DFT results

| Crystal | Symmetry | Case | Method | Remark | Result | experiment |
|---|---|---|---|---|---|---|
| MoFr2OI5 | I4mm, No. 107 | - | hybrid DFT (HSE06) | not the ground state | formation energy -1.22 eV per atom | - |
| Al2In2PAs3 | P-4m2, No. 115 | (110) plane strained biaxially by -1% | hybrid DFT (HSE06) | - | lowest optical phonon at the zone centre (negative if imaginary) 60.22 cm⁻¹ | - |
| CaMgAu2 | P4/mmm | +1.2% shear strain between [100] and [001] | hybrid DFT (HSE06) | without LO-TO splitting | highest zone-center phonon frequency 232 cm⁻¹ | - |
| Pt5ScSi | P4/mmm, No. 123 | - | HISS | - | calculated band gap 0.00 eV | - |
| TaRh | P4/nmm | - | hybrid DFT (HSE06) | - | density of states within about 0.2 eV of the Fermi level 0.558 states/eV per atom; mean Fermi velocity 4.629 10⁵ m/s | - |
| W4Ta5 | P-3m1, No. 164 | - | PET-MAD-S 1.6 (machine-learned potential) | - | shear modulus (Hill average) 58.59 GPa; Young's modulus (Hill average) 158.5 GPa; elastic constant C11 262.8 GPa; elastic constant C12 140.7 GPa; elastic constant C13 132.5 GPa; elastic constant C33 274.4 GPa | - |
| base-centered orthorhombic (BCO) TiNi | - | (001) plane strained biaxially by -1% | DFT (PBEsol) | without LO-TO splitting | highest zone-center phonon frequency 258 cm⁻¹ | - |
| hexagonal Ni3N | - | (10-10) plane strained biaxially by -1.2% | DFT (r2SCAN) | - | density of states within about 0.2 eV of the Fermi level 0.552 states/eV per atom; energy relative to the unstrained cell 2.632 meV/atom; mean in-plane stress, positive in tension -3.767 GPa | - |
| Zn2HgBeMg2Te6 | C2, No. 5 | - | DFT (r2SCAN) | - | mean distance from Te to its 4 nearest neighbours 2.701 Å | - |
| Nb5TaAs2P4 | Imm2, No. 44 | - | PET-OMAD-S (machine-learned potential) | - | volume 16.1 Å³ per atom | - |
| In3AlP4 | R3m | - | DD-PBE0 | - | calculated smallest direct gap 1.740 eV | In3AlP4 (alloy, P63mc): band gap = 2.05 eV (nanostructure, 300 K, cathodoluminescence) |
| SrCsH2F | P4/mmm, No. 123 | - | DFT (PBEsol) | - | lowest optical phonon at the zone centre (negative if imaginary) 34.21 cm⁻¹; mean electronic relative permittivity 3.038; long-wavelength refractive index (mean over directions) 1.743; birefringence (extraordinary less ordinary index) -0.016 | - |